GGA-PBE run on L10 NiFe finished: unit-cell parameter a = 2.514 Å, cell parameter along the c axis = 3.576 Å, density = 8.416 g/cm^3, ⟨dNN⟩ = 2.514 Å, shortest interatomic distance = 2.514 Å; vs observed: a = 2.533, c = 3.582 Å (tetrataenite, X-ray diffraction); NiFe (tetrataenite, P4/mmm): density = 8.275 g/cm³ (calculated from cell)
GGA-PBE run on Ti3Cr3S (space group Cm) (remark: doubtful: it includes the strain energy of another functional's geometry) finished: formation energy per atom = -0.07 eV per atom
SevenNet-l3i5 (machine-learned potential) run on Sn2GeSiO8 (space group Cmm2), neutral O vacancy (site 4 of 4), 24-atom cell, from the pure elements finished: energy of formation = 3.80 eV
WC run on SrAg4Sb2 (space group R-3m), Cd_Ag center (14-fold site), doped with 25% cadmium finished: DOS within ~0.4 eV of EF = 0.251 states/eV per atom
GGA-PBEsol run on CoNiSi4 (space group P4/mmm), Ge_Si center, doped with 25% germanium finished: unit-cell parameter a = 3.833 Å, cell parameter along the c axis = 5.388 Å, average distance from the dopant site to its 10 nearest neighbors = 2.571 Å, ΔV_atom/V_atom = 4.319 %
r²SCAN run on rutile TiO2 (space group P42/mnm), (100) surface, 11.5 Å film (remark: doubtful: it includes the strain energy of another functional's geometry) finished: surface energy = 1.00 J/m2; vs observed: TiO2 (rutile, P42/mnm): mean surface energy = 2.2 J/m² (surface enthalpy)
DFT-LDA run on MnP2SnS6 (space group C2), freestanding sheet, 1L finished: largest atomic spin magnetic moment = 4.062 μ_B, orientationally averaged effective hole mass (harmonic average) = 0.715 mₑ
DFT-LDA run on AlSb finished: atomic volume = 28.8 Å^3/atom; vs observed: volume = 28.86 Å³/atom (diffraction)
HSE06@PBE run on 1T-SnSe2 (space group P-3m1), freestanding sheet, 5-layer stack finished: calculated band gap Eg = 1.10 eV; vs observed: SnSe2 (P-3m1): band gap = 1.03 eV (n-type)
GGA-PBE run on Mg2SiGeO6 (space group Cm) finished: formation energy per atom = -2.50 eV per atom
DFT-LDA run on VSiC2 (space group P3m1), (11-20) facet, 7.8 Å thick finished: DOS within ~0.2 eV of EF = 0.362 states/eV per atom
PET-OMAD-S (machine-learned potential) run on beta-HgS (space group F-43m) finished: isotropic aggregate VP = 3.175 km s⁻¹, aggregate shear-wave velocity VS = 1.348 km s⁻¹, Debye characteristic temperature from elastic data = 154.4 K; vs observed: HgS (cinnabar, P3121): longitudinal speed of sound = 2.4 km/s, transverse speed of sound = 1.27 km/s; HgS (phase not stated): Debye temperature = 152 K (calorimetric, extrapolated to 0 K)
GGA-PBE run on ordered Rb0.5K0.5Cl (space group P4/mmm), (1 1 0) facet, 6.3 Å thick (remark: doubtful: it includes the strain energy of another functional's geometry) finished: surface energy = 0.07 J/m2
SevenNet-0 (machine-learned potential) run on MnSnGe (space group P4/nmm) (remark: not the ground state) finished: bulk modulus = 68 GPa
GGA-PBEsol run on WTi3Si4 (space group Pmm2), Mn_Ti center (site 1 of 3), 1 of 12 replaced finished: DOS within ~0.4 eV of EF = 0.570 states/eV per atom
r²SCAN run on NiSi2P3 (space group Imm2) finished: DOS within ~0.2 eV of EF = 0.218 states/eV per atom